1. NiAlF5 in C2/m: HSEsol (remark: doubtful) computed largest energy gap near the Fermi level 5.681 eV
2. Hg<sub>4</sub>Te<sub>3</sub>Se in P-43m: PBE0 computed largest energy gap near the Fermi level 0.972 eV, computed energy separation between the highest filled and lowest empty states 0.972 eV
3. SiGe<sub>3</sub>O<sub>8</sub> in Immm: BLYP computed largest energy gap near the Fermi level 2.373 eV, computed energy separation between the highest filled and lowest empty states 2.373 eV
4. Be<sub>2</sub>Zn<sub>3</sub>S<sub>4</sub>Se in R3m, V<sub>S</sub><sup>0</sup> (site 4 of 4), 40-atom simulation cell: HSEsol computed largest energy gap near the Fermi level 1.782 eV, computed energy separation between the highest filled and lowest empty states 1.782 eV
5. Ga<sub>4</sub>P<sub>3</sub>As in R-3m, Si<sub>As</sub>, 1 in every 4 substituted: DFT-PBE computed largest energy gap near the Fermi level 0.322 eV, computed energy separation between the highest filled and lowest empty states 0.000 eV; vs experiment: GaP0.75As0.25 (alloy, F-43m): band gap 2.12 eV (300 K, indirect, single-crystal epitaxial film, optical measurement)
6. GaAl<sub>4</sub>As<sub>5</sub> in Cm, Pb<sub>Al</sub> (site 4 of 4), 1 in every 20 substituted: DFT-HSE06 computed largest energy gap near the Fermi level 1.260 eV, computed energy separation between the highest filled and lowest empty states 0.373 eV, total magnetization of the cell 1 μB, maximum atom-resolved spin moment 0.091 μB
7. InGaAl2P4 in P3m1, V_P× (next to 3 Al and 1 Ga), cell size N_atoms = 32: DFT-HSE06 computed largest energy gap near the Fermi level 0.612 eV, computed energy separation between the highest filled and lowest empty states 0.000 eV
8. Pb<sub>2</sub>HfTiO<sub>6</sub> in P4mm: DFT-PBEsol computed largest energy gap near the Fermi level 2.420 eV, computed energy separation between the highest filled and lowest empty states 2.420 eV
9. Ga<sub>4</sub>Se<sub>3</sub>S in P3m1: vdW-DF-cx computed largest energy gap near the Fermi level 0.888 eV, computed energy separation between the highest filled and lowest empty states 0.888 eV
10. Si-I, F<sub>i</sub><sup>0</sup>, 32-atom simulation cell: DFT-PBE computed largest energy gap near the Fermi level 0.439 eV, computed energy separation between the highest filled and lowest empty states 0.000 eV; vs experiment: undoped Si (diamond structure, Fd-3m): band gap 1.12 eV
11. MgSc2S4 in I41/amd, Al substituting for Sc, 1 in 8: DFT-r2SCAN computed largest energy gap near the Fermi level 2.032 eV, computed energy separation between the highest filled and lowest empty states 2.032 eV; vs experiment: undoped MgSc2S4 (Fd-3m): band gap 3.0 eV (powder, 300 K, optical)
12. Ga3Al2NP4 in Cm, neutral N-on-Al antisite (next to 4 P), 30-atom cell: DFT-HSE06 computed largest energy gap near the Fermi level 0.844 eV, computed energy separation between the highest filled and lowest empty states 0.844 eV
13. MgPbSn2O6 in R3: DFT-PBE computed largest energy gap near the Fermi level 1.721 eV, computed energy separation between the highest filled and lowest empty states 1.721 eV
14. SiC<sub>7</sub> in P-42m, at a (001) biaxial strain of +0.8%: PW91 computed largest energy gap near the Fermi level 2.542 eV, computed energy separation between the highest filled and lowest empty states 2.542 eV
15. SnSi<sub>4</sub>C<sub>5</sub> in I-4m2, As<sub>C</sub> (site 3 of 3), 1 in every 25 substituted: mBJ computed largest energy gap near the Fermi level 1.717 eV, computed energy separation between the highest filled and lowest empty states 0.000 eV
16. calcite-type AlBO3 in R-3c, zinc-on-boron substitution, 1-in-8 replacement: mBJ computed largest energy gap near the Fermi level 6.910 eV, computed energy separation between the highest filled and lowest empty states 0.000 eV